DFT results

compound & symmetry & functional & result & lab value \\
\hline
molybdenum borocarbide & Cmcm, no. 63 & PBE0 & lattice constant a 3.076 Å; lattice constant b 17.321 Å; lattice constant c 3.042 Å & - \\
Th3P4-type La₃S₄ & - & rev-vdW-DF2 & volume 23 Å³/atom & volume 23.76 Å³/atom (diffraction) \\